Computed values

r2SCAN gives Rb3FeO2 [P42/mnm] a largest atomic magnetic moment of 2.51 Bohr magnetons, a saturation magnetic polarisation J_s of 0.00 T and an energy of the lowest non-ferromagnetic order relative to the ferromagnetic state of -5 meV per magnetic atom.
r²SCAN+U predicts that Cl₃CrRb [P3₁21] has a largest atomic magnetic moment of 3.49 Bohr magnetons, a saturation magnetic polarisation J_s of 0.37 T and an energy of the lowest non-ferromagnetic order relative to the ferromagnetic state of 65 meV per magnetic atom.
r²SCAN+rVV10 predicts that TcOCl2·2H2O [I222] (remark: the magnetic order is undecided) has a largest atomic magnetic moment of 0.08 Bohr magnetons, a saturation magnetic polarisation J_s of 0.02 T, a spin polarization ratio at the Fermi energy (absolute value) of 41 % and an energy of the lowest non-ferromagnetic order relative to the ferromagnetic state of -13 meV per magnetic atom.
r²SCAN+U+rVV10 gives vanadium(III) fluoride [Pnma] a largest atomic magnetic moment of 1.54 Bohr magnetons, a saturation magnetic polarisation J_s of 0.47 T and an energy of the lowest non-ferromagnetic order relative to the ferromagnetic state of 6 meV per magnetic atom.
r²SCAN+U gives CrK₂O₄Rb [I4̄2m] (remark: the magnetic order is undecided) a largest atomic magnetic moment of 0.77 Bohr magnetons, a saturation magnetic polarisation J_s of 0.00 T and an energy of the lowest non-ferromagnetic order relative to the ferromagnetic state of 0.0 meV per magnetic atom.
r2SCAN predicts that FeLiO₆Si₂ pyroxene [C2/c] has a largest atomic magnetic moment of 3.90 Bohr magnetons, a saturation magnetic polarisation J_s of 0.00 T and an energy of the lowest non-ferromagnetic order relative to the ferromagnetic state of -11 meV per magnetic atom.
r²SCAN+rVV10 predicts that MnTa3Se8 [Imm2] has a largest atomic magnetic moment of 2.93 Bohr magnetons and a spin polarization ratio at the Fermi energy (absolute value) of 0.0 %.
PBE gives CrK₂MnO₄ [I4̄] a largest atomic magnetic moment of 3.63 Bohr magnetons and a saturation magnetic polarisation J_s of 0.27 T.
r²SCAN+U+rVV10 predicts that CrF₆KNi [F4̄3m] has a largest atomic magnetic moment of 2.44 Bohr magnetons, a saturation magnetic polarisation J_s of 0.49 T and an energy of the lowest non-ferromagnetic order relative to the ferromagnetic state of 13 meV per magnetic atom.
r²SCAN+U predicts that CeMn₃O₁₂Rh₄ [Im3̄] has a largest atomic magnetic moment of 3.39 Bohr magnetons, a saturation magnetic polarisation J_s of 0.27 T and an energy of the lowest non-ferromagnetic order relative to the ferromagnetic state of -5 meV per magnetic atom.
r²SCAN+U+rVV10 predicts that manganese iodide [P4₂/nmc] has a largest atomic magnetic moment of 4.50 Bohr magnetons, a saturation magnetic polarisation J_s of 0.00 T and an energy of the lowest non-ferromagnetic order relative to the ferromagnetic state of -32.8 meV per magnetic atom. When MnI2 (trigonal, P-3m1) is measured, the ordered moment is 4.6 μB (for Mn, 1.3 K).
r2SCAN predicts that Cu₂NaO₁₀S₂ [C2/m] has a largest atomic magnetic moment of 0.60 Bohr magnetons, a saturation magnetic polarisation J_s of 0.07 T and an energy of the lowest non-ferromagnetic order relative to the ferromagnetic state of 7 meV per magnetic atom.
HSE06 predicts that Ag₂Fe₂Se₃Te [C2] has a largest atomic magnetic moment of 3.71 Bohr magnetons and a saturation magnetic polarisation J_s of 0.00 T.
r²SCAN+rVV10 predicts that Cs4CuO4 [C2/m] (remark: the magnetic order is undecided) has a largest atomic magnetic moment of 0.23 Bohr magnetons, a saturation magnetic polarisation J_s of 0.06 T and an energy of the lowest non-ferromagnetic order relative to the ferromagnetic state of 0.0 meV per magnetic atom.
r2SCAN predicts that Hf₉Ir₃SiV [P6₃/mmc] (remark: the magnetic order is undecided) has a largest atomic magnetic moment of 1.33 Bohr magnetons, a saturation magnetic polarisation J_s of 0.07 T and a spin polarization ratio at the Fermi energy (absolute value) of 10 %.
r²SCAN+U predicts that CoFeO3 [R3c] has a largest atomic magnetic moment of 3.89 Bohr magnetons, a saturation magnetic polarisation J_s of 0.00 T and an energy of the lowest non-ferromagnetic order relative to the ferromagnetic state of -141 meV per magnetic atom.
r2SCAN gives CaMnO₄ [I4₁/amd] a largest atomic magnetic moment of 0.80 Bohr magnetons and an energy of the lowest non-ferromagnetic order relative to the ferromagnetic state of 10.5 meV per magnetic atom.
PBE gives F₃FeLi [P1̄] a largest atomic magnetic moment of 3.42 Bohr magnetons, a saturation magnetic polarisation J_s of 0.00 T and an energy of the lowest non-ferromagnetic order relative to the ferromagnetic state of 0.0 meV per magnetic atom.
r2SCAN predicts that MoNa₂O₆Tc [P1̄] has a largest atomic magnetic moment of 1.25 Bohr magnetons, a saturation magnetic polarisation J_s of 0.00 T, a spin polarization ratio at the Fermi energy (absolute value) of 0.0 % and an energy of the lowest non-ferromagnetic order relative to the ferromagnetic state of -198.2 meV per magnetic atom.
r2SCAN gives KFeP [P4/nmm] a largest atomic magnetic moment of 2.64 Bohr magnetons, a saturation magnetic polarisation J_s of 0.00 T, a spin polarization ratio at the Fermi energy (absolute value) of 0.0 % and an energy of the lowest non-ferromagnetic order relative to the ferromagnetic state of -344.9 meV per magnetic atom.
r²SCAN+U predicts that LiMnPO4 [Cmcm] has a largest atomic magnetic moment of 4.25 Bohr magnetons, a saturation magnetic polarisation J_s of 0.00 T and an energy of the lowest non-ferromagnetic order relative to the ferromagnetic state of -15 meV per magnetic atom. As measured, LiMnPO4 (olivine, Pnma) has an ordered moment of 5.2 μB (for Mn, neutron diffraction).
r2SCAN predicts that CsKRuO4 [C2] has a largest atomic magnetic moment of 0.79 Bohr magnetons, a saturation magnetic polarisation J_s of 0.00 T and an energy of the lowest non-ferromagnetic order relative to the ferromagnetic state of -1 meV per magnetic atom.
r2SCAN predicts that Al₄GdSc₄Y [P4̄n2] has a largest atomic magnetic moment of 7.63 Bohr magnetons, a saturation magnetic polarisation J_s of 0.00 T, a spin polarization ratio at the Fermi energy (absolute value) of 0.0 % and an energy of the lowest non-ferromagnetic order relative to the ferromagnetic state of -103 meV per magnetic atom.
r²SCAN+U predicts that Co₄K₃O₈Sr [P4̄] has a largest atomic magnetic moment of 2.74 Bohr magnetons, a saturation magnetic polarisation J_s of 0.05 T and an energy of the lowest non-ferromagnetic order relative to the ferromagnetic state of -185 meV per magnetic atom.
r²SCAN+U+rVV10 gives bismuth manganese oxynitrate [P312] a largest atomic magnetic moment of 2.55 Bohr magnetons, a saturation magnetic polarisation J_s of 0.00 T and an energy of the lowest non-ferromagnetic order relative to the ferromagnetic state of -6 meV per magnetic atom. Experimentally, Bi3Mn4O12(NO3) (phase not stated) has an ordered moment of 1.8 μB (for Mn, 3 K, field-induced antiferromagnetic order at 10 T; no long-range order in zero field, neutron powder diffraction).
r2SCAN gives FeGeTa₄ [P4/mcc] a largest atomic magnetic moment of 1.46 Bohr magnetons, a saturation magnetic polarisation J_s of 0.00 T, a spin polarization ratio at the Fermi energy (absolute value) of 0.0 % and an energy of the lowest non-ferromagnetic order relative to the ferromagnetic state of -16 meV per magnetic atom.
r2SCAN gives Ge₂LiMnO₆ [C2/c] (remark: the magnetic order is undecided) a largest atomic magnetic moment of 3.26 Bohr magnetons, a saturation magnetic polarisation J_s of 0.44 T and an energy of the lowest non-ferromagnetic order relative to the ferromagnetic state of 0.0 meV per magnetic atom.
PBE predicts that Fe₂Ir₅Sc [I4/mmm] has a largest atomic magnetic moment of 2.42 Bohr magnetons, a saturation magnetic polarisation J_s of 0.00 T, a spin polarization ratio at the Fermi energy (absolute value) of 0.0 % and an energy of the lowest non-ferromagnetic order relative to the ferromagnetic state of -89 meV per magnetic atom.
r²SCAN+U+rVV10 predicts that cesium tetrachlorocobaltate(II) [Pnma] has a largest atomic magnetic moment of 2.56 Bohr magnetons, a saturation magnetic polarisation J_s of 0.00 T and an energy of the lowest non-ferromagnetic order relative to the ferromagnetic state of -1 meV per magnetic atom. Measurements on it find an ordered moment of 1.7 μB (for Co, give or take 0.4, at 0.08 K, by neutron diffraction, on a single crystal).
r²SCAN+U gives NiO₄Os [I4₁md] a largest atomic magnetic moment of 1.57 Bohr magnetons, a saturation magnetic polarisation J_s of 0.01 T and a spin polarization ratio at the Fermi energy (absolute value) of 22 %.
r²SCAN+U predicts that AgCoF₃ [C2/m] (remark: the magnetic order is undecided) has a largest atomic magnetic moment of 2.64 Bohr magnetons, a saturation magnetic polarisation J_s of 0.48 T and an energy of the lowest non-ferromagnetic order relative to the ferromagnetic state of 0.0 meV per magnetic atom.
r2SCAN gives Co₃FeRh₄ [Im3̄m] a largest atomic magnetic moment of 3.39 Bohr magnetons, a saturation magnetic polarisation J_s of 1.59 T, a spin polarization ratio at the Fermi energy (absolute value) of 77 % and an energy of the lowest non-ferromagnetic order relative to the ferromagnetic state of 68 meV per magnetic atom.